{"compound": "B2 NiMn", "method": "DFT-r2SCAN", "D(E) averaged from about 0.2 eV below to about 0.2 eV above EF [states/eV per atom]": 0.519, "⟨vF⟩ [10⁵ m/s]": 4.692, "degree of spin polarisation around EF [%]": -40.84, "largest local magnetic moment (spin contribution) [Bohr magnetons]": 3.857}
{"compound": "GaAl3PAs3", "space_group": "Cm", "system": "-1.5% biaxial strain in the (010) plane", "method": "r²SCAN+D3(BJ)", "εs": 10.4}
{"compound": "Be3Zn2S5", "space_group": "R3m", "method": "DFT-r2SCAN", "εs": 7.8}
{"compound": "TiAu2", "space_group": "I4/mmm", "method": "DFT-HSE06", "mean atomic volume [Å³/atom]": 16.9, "lab value": "volume = 16.74 Å³/atom (diffraction)"}
{"compound": "LuTaO4", "space_group": "P2/c", "system": "+1.6% strain applied along the [010] axis", "method": "PET-MAD-S 1.6 (machine-learned potential)", "mean atomic volume [Å³/atom]": 11.9, "lab value": "unstrained LuTaO4 (P2/c): volume = 11.92 Å³/atom (diffraction)"}
{"compound": "NbAuAl2", "space_group": "P4/mmm", "method": "PET-OMat-S (machine-learned potential)", "lowest zone-center optical phonon frequency (negative if imaginary) [cm⁻¹]": 96.94}
{"compound": "In2ZrF6", "space_group": "C2/m", "system": "+2% strain along the [100] axis, no transverse cell relaxation", "method": "DFT-r2SCAN", "remark": "without LO-TO splitting", "top zone-centre optical mode [cm⁻¹]": 578}
{"compound": "Nb2C", "space_group": "P-3m1", "system": "-3.6% strain along the [0001] axis, no transverse cell relaxation", "method": "CHGNet 0.3.0 (machine-learned potential)", "remark": "without LO-TO splitting", "top zone-centre optical mode [cm⁻¹]": 361}
{"compound": "Ba2Cu2MnO2Se2", "space_group": "I4/mmm", "method": "PET-OMat-S (machine-learned potential)", "remark": "without LO-TO splitting", "top zone-centre optical mode [cm⁻¹]": 424}
{"compound": "Fe2As2O7", "space_group": "C2/m", "method": "PET-OMat-S (machine-learned potential)", "remark": "doubtful: it relaxed to a cell whose proportions differ from the given one's by over 8%", "compression modulus [GPa]": 105}
{"compound": "Rb4SnP2", "space_group": "R-3m", "method": "HSEsol", "lowest zone-center optical phonon frequency (negative if imaginary) [cm⁻¹]": -213.4}
{"compound": "Mg3ZnTe4", "space_group": "P-43m", "method": "DFT-PBEsol", "mean atomic volume [Å³/atom]": 32.0}
{"compound": "CsRbTe", "space_group": "P4/nmm", "system": "+3% biaxial strain in the (001) plane", "method": "WC", "computed band gap [eV]": 1.84}
{"compound": "Pd2AuAl", "space_group": "P4/mmm", "method": "PET-OMAD-S (machine-learned potential)", "elastic modulus C44 [GPa]": 72.50, "VRH Poisson's ratio": 0.373, "vL (polycrystal) [km/s]": 4.335, "isotropic aggregate VS [km/s]": 1.950, "θD from elastic constants [K]": 266.8}
{"compound": "FeRh4Ge3", "space_group": "P4/mmm", "system": "using the FeCo4Ge3 cell parameters", "method": "HSEsol", "D(E) averaged from about 0.2 eV below to about 0.2 eV above EF [states/eV per atom]": 0.375, "degree of spin polarisation around EF [%]": -8.85, "largest local magnetic moment (spin contribution) [Bohr magnetons]": 3.317}
{"compound": "InGa2Al3P6", "space_group": "P3m1", "method": "DFT-HSE06", "elastic modulus C13 [GPa]": 40.97, "elastic modulus C33 [GPa]": 181.8, "elastic modulus C44 [GPa]": 39.54, "VRH Poisson's ratio": 0.262, "Vickers hardness (empirical model) [GPa]": 7.286, "vL (polycrystal) [km/s]": 6.644}